DFT results

formula & space group & case & functional & remark & result & expt. \\
\hline
ordered HgSe$_{0.5}$Te$_{0.5}$ & P3m1 & - & DFT-LDA & - & volume per atom 30.9 Å³/atom & - \\
marcasite FeTe2 & Pnnm & - & DFT (PBE) & - & lattice parameter along the a axis 5.256 Å; length of lattice vector b 6.254 Å; c-axis length 3.892 Å & a = 5.26 Å (ε, oP6, on the paper's own axes) \\
hP12-WB$_2$ & P6$_3$/mmc & - & MS2 & - & average DOS within approximately ±0.4 eV of the Fermi level 0.282 states/eV per atom & - \\
GeO2 & - & (001) film, about 9 Å thick, with Se for the outermost O & DFT (PBE) & - & calculated direct band gap 1.227 eV & - \\
WAs (10-10) surface & P6$_3$mc & film thickness 10.5 Å & r2SCAN+rVV10 & doubtful: it includes the strain energy of another functional's geometry & surface energy γ -0.31 J m⁻² & - \\
ordered GeS$_{0.2}$Te$_{0.8}$ (010) surface & Cm & film thickness 8.3 Å & PET-MAD-S 1.6 (machine-learned potential) & - & surface energy γ 0.26 J m⁻² & - \\
SrB$_6$ & Pm-3m & V$_{\mathrm{B}}$[0] center, cell size N$_{atoms}$ = 56 & r2SCAN meta-GGA & doubtful: the moment doesn't fit the electron count, so bands are partly filled on this k-mesh & total magnetic moment per cell 1.294 Bohr magnetons; largest local spin magnetic moment μ$_{spin}$ 0.276 Bohr magnetons & - \\
PtNiSi$_2$ (010) surface & Pmn2$_1$ & film thickness 10.8 Å & DFT (PBEsol) & - & average DOS within approximately ±0.2 eV of the Fermi level 0.334 states/eV per atom & - \\
Sb2Se2Te & - & sheet & DFT (PBE) & - & E$_{vac}$ − E$_{VBM}$ 5.52 eV & - \\
C54 TiGe$_2$ & - & - & r2SCAN meta-GGA & - & lattice parameter along the a axis 5.044 Å; length of lattice vector b 8.622 Å; c-axis length 8.737 Å; theoretical density 6.752 g/cc; average nearest-neighbour interatomic distance 2.618 Å; min. internuclear distance 2.618 Å & a = 8.611, b = 5.031, c = 8.789 Å (powder XRD, on the paper's own axes), density = 6.69 g/cm³ (TiSi2 type, X-ray) \\
MnFeNi$_2$ & P4/mmm & - & MEAM (force field) & doubtful: it relaxed to a cell whose proportions differ from the given one's by over 8% & elastic constant C$_{44}$ 73.41 GPa; VRH Poisson's ratio 0.327; polycrystalline longitudinal elastic wave velocity v$_l$ 5.622 km/s; polycrystalline transverse sound velocity 2.853 km/s; Θ$_D$ (elastic) 420.6 K & - \\
Hf2ZrSe3Te3 & P3m1 & Sn substituting for Hf (site 2 of 2), 1 in 8 & PBE+D3(BJ) & - & lattice parameter along the a axis 3.830 Å; c-axis length 19.13 Å; average distance from the dopant site to its 6 nearest neighbors 2.848 Å; ΔV/V (per-atom volumes) 1.720 % & - \\
InGa$_3$AlBP$_6$ & P1 & - & r2SCAN meta-GGA & - & ⟨ε$_∞$⟩ 9.491; long-wavelength index of refraction (isotropic average) 3.081 & - \\
Mo$_3$TeSe$_5$ & - & 2D slab & PBE0@PBE & doubtful & electron affinity 3.02 eV & - \\
beta-Hg & I4/mmm & (101) surface, 12.5 Å film & DFT (PBEsol) & - & average nearest-neighbour interatomic distance 3.155 Å; film thickness (nucleus to nucleus) 10.26 Å; min. internuclear distance 3.155 Å & - \\
MgCd4ZnTe6 & Cm & Al substituting for Cd (site 4 of 4), 1 in 12 & MACE-MPA-0 (machine-learned potential) & - & ΔE$_{sub}$ 0.52 eV & - \\